First-principles data

HSE06 predicts that HgCu (R-3m, no. 166) has a computed bandgap energy of 0.00 eV.
HSE06 gives NaLiMgS<sub>2</sub> (P3m1, no. 156) a computed bandgap energy of 3.99 eV.
HSE06 gives Cd<sub>2</sub>Hg<sub>2</sub>ZnTe<sub>5</sub> (R3m, no. 160) a computed bandgap energy of 0.67 eV.
HSE06 gives ScCuPb (F-43m, no. 216) (on the lattice of ScAuPb) a computed bandgap energy of 0.00 eV.
HSE06 gives CrVO4-type aluminum phosphate a computed bandgap energy of 7.30 eV. As measured, AlPO4 (phase not stated) has an optical gap of 8.1 eV.
HSE06 predicts that Ga<sub>2</sub>SeTe<sub>2</sub> (Cc, no. 9) (-1% biaxial strain in the (010) plane) has a computed bandgap energy of 1.94 eV. In the lab, unstrained Ga2SeTe2 (defect zincblende, vacancies without long-range order, F-43m) shows a band gap of 1.27 eV (optical transmission and reflectance).
PBEsol+D3(BJ) predicts that ordered Mg<sub>0.5</sub>Zn<sub>0.5</sub>Se (P-4m2, no. 115) has a computed bandgap energy of 2.01 eV.
HSE06 predicts that Sc<sub>4</sub>SnC<sub>2</sub>Sb (P-6m2, no. 187) has a computed bandgap energy of 0.00 eV.